Simulation summary

Formula	System	Functional	Remark	top zone-centre optical mode [cm^-1]	expt.
hexagonal-diamond germanium	+1.2% [11-20]/[0001] shear strain	GFN1-xTB (tight binding)	without LO-TO splitting	232	unstrained Ge (4-layer polytype, P63/mmc): highest zone-centre phonon 299 cm⁻¹ (powder, Raman)